Simulation summary

When Co2CaP2 (space group I4/mmm, No. 139) is calculated with DFT-HSE06, the net magnetic moment is 0.33 μB/atom.

We ran v2-sregTM on Cu2Ni2Co (space group P-3m1, No. 164) and found that its net magnetic moment is 0.56 μB/atom.

We ran DFT-PBEsol on PuGe2 (space group P6/mmm, No. 191) (remark: not the ground state) and found that its net magnetic moment is 1.85 μB/atom.

We ran DFT-PBEsol on Al2Co3Mn (space group P-3m1, No. 164) (+3% uniaxial strain along [0001]) and found that its net magnetic moment is 0.69 μB/atom.

We ran DFT-PBEsol on AlMn (space group Pm-3m, No. 221) (+1.5% uniaxial strain along [111], other dimensions held) and found that its net magnetic moment is 0.94 μB/atom.

We ran MVS on BaCa2CuSi2O8 (space group P-3m1) and found that its net magnetic moment is 0.07 μB/atom.

When NiPdFeCo (space group P2/m, No. 10) is calculated with optB88-vdW, the net magnetic moment is 1.37 μB/atom. Experimentally, NiPdFeCo (alloy, Fm-3m) has a saturation moment per atom of 1.453 μB (50 K, isothermal magnetization).

We ran DFT-r2SCAN on PdNiPt10 (space group P2/m, No. 10) (remark: doubtful) and found that its net magnetic moment is 0.16 μB/atom.